Computed values

Crystal, Space group, Case, Theory, Remark, Result, expt.
rubidium thallium potassium hydride Rb₂TlKH₄, Cmmm, -, revPBE0, -, lowest q = 0 optical phonon frequency ν_opt (minus sign if imaginary) -220.5 1/cm, -
strontium hafnium sulfide Sr₂HfS₄, I4/mmm, -, PBEsol, -, mean atomic volume 25.1 Å^3/atom, -
copper gallium iodide CuGaI₄, I4̄, -, r²SCAN-L, -, mean atomic volume 37.2 Å^3/atom, volume = 35.91 Å³/atom (diffraction)
indium(III) nitride, F4̄3m, at 7.5 GPa, r2SCAN, without LO-TO splitting, maximum zone-center phonon frequency (no LO-TO splitting) 495 1/cm, "InN (F-43m): highest zone-centre phonon = 457 cm⁻¹ (film, Raman scattering)"